Crystal & Space group & Method & Result & expt. \\
\hline
DyCuGe & P63mc & revPBE+D3 & lattice constant a 4.216 Å; unit-cell parameter c 6.963 Å & a = 4.231, c = 7.179 Å (polycrystal, 300 K, powder XRD) \\
Ba3GeS5 & Pnma & vdW-DF3-opt2 & mean atomic volume 27.1 Å3/atom & volume 27.49 Å³/atom (296 K, diffraction) \\